First-principles data

FePt2Cu (I4/mmm, #139) by DFT-r2SCAN => cell volume per atom 13.7 Å^3/atom
Ca2ScTaO6 (P21/c) by DFT-r2SCAN => cell volume per atom 12.2 Å^3/atom
BaVMnH6 (Ima2, #46) by DFT-r2SCAN => cell volume per atom 10.8 Å^3/atom
NaSrAlH6 (F-43m, #216) by r2SCANh => cell volume per atom 11.2 Å^3/atom
PtSnS (Pca21, #29) by DFT-r2SCAN => cell volume per atom 19.5 Å^3/atom
ThIrCl (P-3m1) by r2SCAN+rVV10 => cell volume per atom 26.0 Å^3/atom
Li3MnH5 (Cm, #8) by DFT-r2SCAN => cell volume per atom 9.3 Å^3/atom
AgBiTe2 (R-3m, #166) by DFT-HSE06 => cell volume per atom 29.5 Å^3/atom [observed: AgBiTe2 (P-3m1): volume = 29.89 Å³/atom (diffraction)]
Bi2MoO5Br2 (Amm2) by r2SCAN+rVV10 => cell volume per atom 19.8 Å^3/atom
Na3BN2 (P42/mnm, #136) by DFT-PBE => cell volume per atom 14.2 Å^3/atom [observed: Na3BN2 (P21/c): volume = 13.87 Å³/atom (diffraction)]
VTc2Si (Fm-3m, #225) by DFT-r2SCAN => cell volume per atom 13.2 Å^3/atom
MnCo (Pm-3m, #221) by DFT-PBE => cell volume per atom 11.6 Å^3/atom